DFT results

At the MACE-MPA-0 (machine-learned potential) level, the Ti-Ru-Fe compound Ti3Ru2Fe [#123] shows a formation energy per atom of -0.6 eV per atom.

At the r2SCAN meta-GGA level, indium oxide (In2O3) [#12] (pressure: 10 GPa) shows a longest O–X distance (X = first-shell neighbor) of 2.346 Å and a volumetric strain of -4.922 %.

According to MACE-MPA-0 (machine-learned potential), AuRhGeS4 [#74] has a formation energy per atom of -0.3 eV per atom.

At the MACE-MPA-0 (machine-learned potential) level, MgAl2PbO6 [R3] shows a lowest optical-branch frequency at the BZ center (negative for an imaginary mode) of 156.1 cm⁻¹.

At the r²SCANh level, Hg3ZnS2Se2 [#35] (-1% strain applied along the [100] axis) shows a theoretical band gap of 0.6 eV.

According to HSEsol, the Mg-Ga-Al compound MgGa6Al [#123] has an atomic volume of 17 Å³ per atom.

At the r²SCAN+rVV10 level, ordered ZrSe1.6Te0.4 [#156] shows a formation energy per atom of -1.5 eV per atom.

According to HSE06 hybrid DFT, HfTiGe2O8 [#82] (ε_biax = +1.6% in the (001) plane, all other strains zero) has a theoretical direct band gap of 4.170 eV and a median optical transition energy of 9.240 eV.

At the HSE06 hybrid DFT level, ordered Sn0.75Ge0.25Te [#13] shows a theoretical band gap of 0.2 eV.

At the DFT (PBEsol) level, CaMgHg2Zn3S7 [#8] (pressure: 1 GPa) shows an atomic volume of 22 Å³ per atom.

According to PET-OMAD-S (machine-learned potential), the Ba-Au-In compound Ba2AuIn7 [#115] has a formation energy per atom of -0.4 eV per atom.

According to HSE06 hybrid DFT, titanium yttrium nitride (Ti6Y2N) [#164] (remark: without LO-TO splitting) has an ω_max(Γ) of 580 cm⁻¹.

In the lab, unstrained MgGeO3 (C2/c) shows a volume of 10.88 Å³/atom (293 K, diffraction). At the r²SCAN+D3(BJ) level, MgGeO3 [P21/m] (-3% uniaxial strain along [010]) shows an atomic volume of 12 Å³ per atom.

According to r2SCAN meta-GGA, BaVAs2O8 [#12] (-0.5% equibiaxial strain in (001)) has a theoretical band gap of 0.6 eV.

According to DFT-LDA, the Ti-Co compound TiCo7 [#187] has a magnetic moment per atom of 0.9 Bohr magnetons per atom.

According to PET-OMat-S (machine-learned potential), beryllium mercury copper selenide (BeHgCuSe3) [#44] has an atomic volume of 22 Å³ per atom.